formula, space group, case, functional, volume [Å3/atom], lab value
TaWMo2, C2/m, -, AM05, 16, -
Be3ZnTe4, P-43m, -, GGA-PBEsol, 23, -
GdZn2Al2, I4/mmm, -, r²SCAN, 18, -
In2GaBP4, Pmm2, -, r²SCAN+SOC, 20, -
AlPtTi, No. 194, +1.2% uniaxial strain along [11-20], GGA-PBEsol, 15, -
Al3RuY3Si2, No. 189, -, GGA-PBEsol, 19, -
PdNbGe, No. 107, -, r²SCAN+SOC, 16, -
MgLa2GeO6, R-3, -, HSE06, 12, -
Sc3In3ZrSe8, R-3m, -, PET-OMAD-S+D3(BJ) (machine-learned potential), 24, -
rock-salt GaN, -, +4.5% biaxial strain in the (110) plane, TM, 10, unstrained GaN (P63mc): volume 11.52 Å³/atom (diffraction)
ordered In0.75Ga0.25N, No. 160, -, PET-OMat-S (machine-learned potential), 15, -
tetragonal BaO2, I4/mmm, +1.5% uniaxial strain along [110], r²SCAN, 17, unstrained BaO2 (I4/mmm): volume 16.52 Å³/atom (diffraction)
GaSc5N6, No. 10, -, r²SCAN, 11, -
ordered Sn0.25Si0.25Ge0.5, No. 156, at 4.5 GPa, GFN1-xTB (tight binding), 24, -
AlGa2PAs2, No. 156, +0.75% biaxial strain in the (0001) plane, GFN1-xTB (tight binding), 23, -
Al3GaN3Sb, No. 38, -, GGA-PBEsol, 14, -